Calculated properties

Formula; Space group; Case; Method; Result; observed
intermetallic LaAg; Pnma, orthorhombic; -; r2SCAN; bulk elastic modulus 53 GPa; LaAg (Pm-3m): bulk modulus 48.9 GPa (270 K, from measured elastic constants)
intermetallic Cs3Bi; Fm-3m, cubic; -; r²SCAN+rVV10; "D_calc 5.14 g cm⁻³; signed distance to the hull of all other phases (positive above) -106 meV per atom; crystal binding energy relative to isolated atoms 1.75 eV/atom"; density 4.92 g/cm³ (β)
Ti3VC4; Cmmm; -; r2SCAN; cell volume per atom 9.8 Å³/atom; -
hafnium niobium carbide HfNbC2; R-3m, rhombohedral; neutral V_C; r²SCAN with the RPA's correction; RPA-corrected carbon vacancy formation energy 1.01 eV; -
AgInSiSe4 (1 0 0) surface; I-4, tetragonal; -; r²SCAN+rVV10; ionisation energy 6.10 eV; -
nickel gallium oxide Ni2GaO4; Fd-3m, cubic; -; r2SCAN; "D_calc 6.05 g cm⁻³; signed distance to the hull of all other phases (positive above) 14 meV per atom; crystal binding energy relative to isolated atoms 4.81 eV/atom; DOS at EF 0.45 per eV per atom"; -
Ag2ZnIn2S5; Cm; interstitial N; r²SCAN, against HSE06's band edges; "donor level below the CBM 0.90 eV; acceptor transition level relative to the valence band maximum 1.16 eV; deepest defect energy level (above the VBM or below the CBM, whichever is closer) 0.34 eV"; -
Ti8BC7; Fm-3m, cubic; -; r2SCAN; formation energy -0.90 eV/atom; -